DFT results

Task: estimate the PBE0 result for Hg2Zn2SeTe3 [P-4m2].
Answer: calculated energy gap 1.23 eV

Task: estimate the DFT-PBEsol result for Au2MgZn [P4/mmm] (on the lattice of Au2AgZn).
Answer: calculated energy gap 0.00 eV

Q: What does rVV10 give for RuAuSn4 [P4/mmm]?
A: The calculated energy gap is 0.00 eV.

Q: What does revM11 give for 2H-ScCuO2 [P63/mmc]?
A: The calculated energy gap is 9.59 eV.
When ScCuO2 (phase not stated) is measured, the optical gap is 3.3 eV.

Task: estimate the rev-vdW-DF2 result for Y3C [Immm].
Answer: calculated energy gap 0.00 eV

Task: estimate the optB86b-vdW result for In2 S1 [Cmcm, orthorhombic] ((001) in-plane biaxial strain of -3%).
Answer: calculated energy gap 0.00 eV

Q: What does CAM-B3LYP give for Al3 In1 S6 [Cm, monoclinic] ((001) in-plane biaxial strain of +1%)?
A: The calculated energy gap is 6.29 eV.

Q: What does hybrid DFT (HSE06) give for Ti2C [R-3m]?
A: The calculated energy gap is 0.00 eV.

Q: What does TM give for O4 Si1 Zn2 [I4̄2m, tetragonal] (external pressure of 6 GPa)?
A: The calculated energy gap is 2.77 eV.
Experiment gives O4 Si1 Zn2 (willemite, R-3) at ambient pressure a band gap of 5.4 eV.

Q: What does SCAN+rVV10 give for InAl2P3 [Cc]?
A: The calculated energy gap is 1.90 eV.

Task: estimate the M06-SX result for SrLaAsS [R3m] (+1.8% shear strain between [11-20] and [0001]).
Answer: calculated energy gap 1.35 eV

Task: estimate the HISS result for Ge2 Si3 [Imm2, orthorhombic].
Answer: calculated energy gap 1.22 eV

Task: estimate the hybrid DFT (HSE06) result for Ba1 F6 Ti1 [Fm3̄m, cubic].
Answer: calculated energy gap 7.27 eV

Q: What does HLE16 give for Ba3 P2 S8 [R3̄m, rhombohedral]?
A: The calculated energy gap is 2.20 eV.

Q: What does DFT-PBEsol give for Co4 Nb1 Ni1 [F4̄3m, cubic] (constrained to the NbIrCo₄ lattice)?
A: The calculated energy gap is 0.00 eV.

Q: What does DFT (LDA) give for Ga1 O6 Sc1 Zn3 [R3m, rhombohedral]?
A: The calculated energy gap is 1.70 eV.

Task: estimate the optB86b-vdW+SOC result for Co1 Pd7 [Fm3̄m, cubic].
Answer: calculated energy gap 0.00 eV

Q: What does B3PW91 give for Br2 Cl1 I3 Rb2 Zr1 [Cm, monoclinic]?
A: The calculated energy gap is 3.39 eV.

Task: estimate the HSE03 result for Cu3 V1 [I4/mmm, tetragonal].
Answer: calculated energy gap 0.00 eV

Task: estimate the mTASK result for ScBiS3 [R3c] (+0.8% uniaxial strain along [1-100]).
Answer: calculated energy gap 2.67 eV

Task: estimate the SOGGA11 result for O4 Ta1 Y1 [C2/m, monoclinic].
Answer: calculated energy gap 4.17 eV
Experiment gives O4 Ta1 Y1 (phase not stated) an optical gap of 5.0 eV (luminescence excitation spectrum).

Task: estimate the optB88-vdW result for In1 S1 [Fm3̄m, cubic].
Answer: calculated energy gap 0.00 eV
Experiment gives In1 S1 (Pnnm) a band gap of 1.9 eV (single crystal, 300 K, optical measurements).

Task: estimate the M06 result for Ge1 O4 Ti1 [I4̄m2, tetragonal] ((001) in-plane biaxial strain of -1%).
Answer: calculated energy gap 4.57 eV

Q: What does TPSS give for Ag1 Ge1 Sb1 [P2₁3, cubic]?
A: The calculated energy gap is 0.00 eV.

Q: What does RS-DDH give for Ba3CaSe4 [P4/mmm] (-4.5% uniaxial strain along [110])?
A: The calculated energy gap is 2.98 eV.

Q: What does hybrid DFT (HSE06) give for Ba2 Pd1 Sr3 [Immm, orthorhombic]?
A: The calculated energy gap is 0.00 eV.

Q: What does HISS+SOC give for Mg6AuAg [I4/mmm]?
A: The calculated energy gap is 0.00 eV.

Q: What does MS-B86bl give for O3 Sn1 Sr1 [Imma, orthorhombic] (+2.25% shear, axes [001] and [100])?
A: The calculated energy gap is 1.92 eV.
When unstrained O3 Sn1 Sr1 (Pnma) is measured, the band gap is 3.9 eV (powder, 295 K, UV-Vis-NIR reflectance).

Q: What does DFT (LDA) give for Ag3 Ga2 In1 O6 [C2/m, monoclinic]?
A: The calculated energy gap is 0.59 eV.

Task: estimate the r2SCAN0 result for In2 S5 Te1 [P1, triclinic].
Answer: calculated energy gap 3.54 eV

Task: estimate the hybrid DFT (HSE06) result for moncheite (PtTe₂) ((0001) in-plane biaxial strain of -0.8%).
Answer: calculated energy gap 0.00 eV
Experimentally, PtTe2 (layered 1T, P-3m1) has a band gap of 0.5 eV (monolayer, scanning tunneling spectroscopy).

Task: estimate the HISS result for Ca1 Pt1 Sn1 [P4/nmm, tetragonal].
Answer: calculated energy gap 0.00 eV